Computed values

Mg4LaAg (P4/mmm) by MACE-MPA-0 (machine-learned potential) -> volume 24 Å³ per atom
YSi2TaO8 (I-4) by DFT-r2SCAN -> hole mass (harmonic mean over directions) 1.593 m_e
Fr2AgBiBr5Cl (I4mm) by DFT-r2SCAN -> mean electron mass 0.31 electron masses
Li3AgCl4 (R3m) by TM -> volume 21 Å³ per atom
ruthenium (Pm-3n) by DFT-HSE06 -> volume 14 Å³ per atom [observed: Ru (P63/mmc): volume 13.55 Å³/atom (diffraction)]
CaO2 (Pna21) by PET-MAD-S 1.6 (machine-learned potential) -> volume 12 Å³ per atom
CsLiTeO4 (F-43m) by SevenNet-l3i5 (machine-learned potential) -> longitudinal speed of sound in a polycrystal 3.434 km/s, transverse speed of sound in a polycrystal 1.740 km/s, elastic Debye temperature 201.9 K
VPt3 (Pm-3m), -1% uniaxial strain along [111] by DFT-PBEsol -> lowest optical phonon at the zone centre (negative if imaginary) 113.6 cm⁻¹
Ta3W5 (Im-3m) by DFT-r2SCAN -> lattice constant a 6.426 Å, density 18.30 g/cm³, mean distance to the nearest neighbour 2.782 Å
LiCoNiGe (F-43m) by DFT-HSE06 -> volume 11 Å³ per atom
Hf5Pt3 (P-4m2), +2% uniaxial strain along [001] by DFT-PBEsol -> lowest optical phonon at the zone centre (negative if imaginary) 64.19 cm⁻¹
post-perovskite magnesium metagermanate by DFT-HSE06 -> density 5.309 g/cm³, mean distance to the nearest neighbour 1.924 Å, lattice constant a 2.805 Å, lattice constant b 9.337 Å, lattice constant c 6.923 Å, mean distance from the Ge site to its 6 nearest neighbours 1.900 Å [observed: MgGeO3 (ilmenite, R-3): density 4.97 g/cm³]
TlScF6 (R-3), at 20 GPa by DFT-PBEsol (remark: without LO-TO splitting) -> top optical phonon 617 cm⁻¹
AuPd2Zn (P4/mmm) by HISS (remark: doubtful: it relaxed to a cell whose proportions differ from the given one's by over 8%) -> calculated band gap 0.0 eV
Zn2Ge (Fm-3m) by DFT-HSE06 -> bulk modulus 68 GPa
Cd2Zn2SeTe3 (R3m) by DFT-r2SCAN -> hole mass (harmonic mean over directions) 0.243 m_e
KAuO2 (C2/m) by DFT-PBEsol -> hole mass (harmonic mean over directions) 1.554 m_e, shear modulus (Hill average) 18.61 GPa, Young's modulus (Hill average) 49.90 GPa, Poisson's ratio (Hill average) 0.341, longitudinal speed of sound in a polycrystal 3.380 km/s
InBN2 (P-4m2), +3% uniaxial strain along [001] by DFT-r2SCAN -> lattice constant a 2.908 Å, lattice constant c 4.800 Å, density 6.288 g/cm³, mean distance to the nearest neighbour 1.791 Å, shortest distance from B to its first shell of neighbours 1.676 Å, longest distance from B to its first shell of neighbours 1.676 Å
InAlSb2 (R3m), +1.5% biaxial strain in the (0001) plane, other dimensions held by PET-OMAD-S (machine-learned potential) -> energy relative to the unstrained cell 5.059 meV/atom, mean in-plane stress, positive in tension 1.654 GPa
V2Al (I4/mmm) by DFT-r2SCAN -> density of states within about 0.2 eV of the Fermi level 0.824 states/eV per atom, mean Fermi velocity 2.993 10⁵ m/s, Drude plasma energy (mean over directions) 4.134 eV, Drude plasma energy (in the basal plane) 4.828 eV, Drude plasma energy (along c) 2.159 eV, resistivity times mean free path, ρλ (mean over directions) 10.61 10⁻¹⁶ Ω m²
α-Sn (Fd-3m), +1.6% uniaxial strain along [001], other dimensions held by DFT-PBEsol -> density of states within about 0.2 eV of the Fermi level 0.078 states/eV per atom, energy relative to the unstrained cell 1.141 meV/atom, uniaxial stress, positive in tension 0.943 GPa
SrMg2P2O8 (P-3) by DFT-r2SCAN -> lowest optical phonon at the zone centre (negative if imaginary) 83.84 cm⁻¹, mean lattice thermal conductivity at 300 K 2.106 W/(m K), lattice thermal conductivity across the c axis at 300 K 2.153 W/(m K), lattice thermal conductivity along the c axis at 300 K 2.011 W/(m K), mean lattice thermal conductivity at 300 K with a single isotope of each element 2.109 W/(m K)
WNi6Sn (P4/mmm) by DFT-r2SCAN (remark: without LO-TO splitting) -> top optical phonon 265 cm⁻¹
CuMnAs (P4/nmm), -1% biaxial strain in the (001) plane by HSE12 (remark: not the ground state; doubtful: it relaxed to a cell whose proportions differ from the given one's by over 8%) -> volume 16 Å³ per atom